Calculations on FeCo3PtNi3 (#115) (under uniaxial strain of +0.8% in the [001] direction) with MACE-MPA-0 (machine-learned potential) yield a mean atomic volume of 11.8 Å³ per atom.
Calculations on nickel(II) telluride (#166) with PBE+D3(BJ) yield a mean atomic volume of 19.2 Å³ per atom. As measured, NiTe (P63/mmc) has a volume of 18.15 Å³/atom (diffraction).
Calculations on La2AlAs3 (#187) with PET-MAD-S 1.6 (machine-learned potential) yield a mean atomic volume of 26.1 Å³ per atom.
Calculations on IrNi2Si6 (#139) with r²SCAN+rVV10 yield a mean atomic volume of 13.7 Å³ per atom.